tetragonal GaSb (gallium antimonide) (space group P4$_{2}$/mnm, no. 136)
functional: TASK
calculated band gap: 0.74 eV
experiment: GaSb (cubic, F-43m): band gap 0.7 eV (300 K)

trigonal Ga$_{2}$AlP$_{2}$As (space group P-3m1, no. 164), at 6 GPa
functional: DFT (r2SCAN)
calculated band gap: 0.00 eV

hexagonal Ti$_{3}$Ni$_{3}$GeSi$_{2}$ (space group P-62m, no. 189)
functional: hybrid DFT (HSE06)
calculated band gap: 0.00 eV

hexagonal WMoS$_{4}$ (space group P-6m2, no. 187), -1% uniaxial strain along [11-20]
functional: HSE06+D3(BJ)
calculated band gap: 1.46 eV
experiment: unstrained WMoS4 (alloy, P63/mmc): band gap 1.4 eV (photoluminescence at ambient conditions)

tetragonal SrZn$_{2}$Al$_{2}$ (space group P4/mmm, no. 123)
functional: hybrid DFT (HSE06)
calculated band gap: 0.00 eV

orthorhombic NaBiHf$_{2}$O$_{6}$ (space group Imm2, no. 44), +1% uniaxial strain along [001]
functional: DFT-LDA
calculated band gap: 3.13 eV

1T-titanium diselenide (space group P-3m1, no. 164), -1.2% uniaxial strain along [1-100]
functional: PBEsol+DMFT
calculated band gap: 0.00 eV
experiment: unstrained TiSe2 (1T, normal state (1x1x1), P-3m1): band gap 0.07 eV (300 K, earlier equilibrium experiments)

monoclinic Ge$_{2}$S$_{3}$Se (space group Pm, no. 6), +1% biaxial strain in the (100) plane
functional: hybrid DFT (HSE06)
calculated band gap: 0.88 eV

orthorhombic VWCu$_{2}$ (space group Cmmm, no. 65), on the lattice of VWIr2
functional: optB86b-vdW
calculated band gap: 0.00 eV

Zr2Nb2SnGe (space group Cmcm)
functional: DFT (r2SCAN)
calculated band gap: 0.00 eV

trigonal GeSe$_{2}$ (germanium diselenide) (space group P3$_{1}$21, no. 152)
functional: DFT-LDA
calculated band gap: 1.15 eV
experiment: GeSe2 (P21/c): band gap 2.74 eV (at an unstated temperature)

orthorhombic RuAl$_{2}$ (space group Fddd, no. 70), at 3 GPa
functional: DFT-LDA
remark: doubtful: the gap is so narrow that the bands may be crossed or inverted
calculated band gap: 0.09 eV
experiment: RuAl2 (Fddd) at ambient pressure: band gap 0.3 eV (polycrystal, 95% dense, Arrhenius fit of resistivity above 500 K)

LaNaO2 (space group R-3m)
functional: TASK
calculated band gap: 4.18 eV

tetragonal Mg$_{2}$LaAgF$_{8}$ (space group I4/mmm, no. 139)
functional: RS-DDH
calculated band gap: 7.19 eV

trigonal Hf$_{3}$PtS$_{3}$Se$_{5}$ (space group P3m1, no. 156), +2% biaxial strain in the (0001) plane
functional: hybrid DFT (HSE06)
calculated band gap: 0.92 eV

AlSb (aluminum antimonide), -2.4% biaxial strain in the (001) plane
functional: DFT (PBEsol)
calculated band gap: 0.91 eV
experiment: unstrained AlSb (zincblende, F-43m): band gap 1.63 eV

monoclinic CaAg$_{2}$SiSe$_{2}$S$_{2}$ (space group C2, no. 5)
functional: hybrid DFT (HSE06)
calculated band gap: 1.27 eV

tetragonal AlGe$_{2}$Sb (space group I-42d, no. 122), -0.8% biaxial strain in the (001) plane
functional: DFT (r2SCAN)
calculated band gap: 0.48 eV

LuY2Cu (space group P4/mmm)
functional: vdW-DF2
calculated band gap: 0.00 eV

cubic IrPdCuGa (space group F-43m, no. 216), at 5 GPa
functional: DFT-LDA
calculated band gap: 0.00 eV

CsLuSe2 (space group P63/mmc)
functional: DFT (r2SCAN)
calculated band gap: 2.24 eV

ScPdCdZn (space group F-43m)
functional: hybrid DFT (HSE06)
calculated band gap: 0.00 eV

orthorhombic Ca$_{3}$SeC$_{3}$ (space group Cmmm, no. 65)
functional: hybrid DFT (HSE06)
calculated band gap: 1.02 eV

ZnTe (zinc telluride), +1.6% uniaxial strain along [111]
functional: DFT (r2SCAN)
calculated band gap: 1.69 eV
experiment: unstrained ZnTe (F-43m): band gap 2.26 eV (bulk)

orthorhombic Li$_{2}$SrSnTe$_{2}$Se$_{2}$ (space group Fmm2, no. 42)
functional: r2SCAN+D3(BJ)-ATM
calculated band gap: 1.44 eV

NbVMo2Se8 (space group Pmm2)
functional: HSE06+D3(BJ)
calculated band gap: 0.00 eV

cubic LaPt$_{3}$B (space group Pm-3m, no. 221)
functional: MGGAC
calculated band gap: 0.00 eV

In2Ga2P3Bi (space group R3m)
functional: DFT-LDA
calculated band gap: 0.00 eV

orthorhombic HfTiNb$_{8}$ (space group Cmmm, no. 65), +4.5% biaxial strain in the (010) plane
functional: hybrid DFT (HSE06)
calculated band gap: 0.00 eV

rhombohedral Pb$_{8}$S$_{3}$Se$_{4}$Te (space group R3m, no. 160)
functional: DFT (r2SCAN)
calculated band gap: 0.71 eV

tetragonal BeCdSe$_{2}$ (space group P-4m2, no. 115), -0.5% biaxial strain in the (001) plane
functional: hybrid DFT (HSE06)
calculated band gap: 2.49 eV

HfZrPtSe6 (space group P3m1), -0.5% biaxial strain in the (0001) plane
functional: hybrid DFT (HSE06)
calculated band gap: 0.56 eV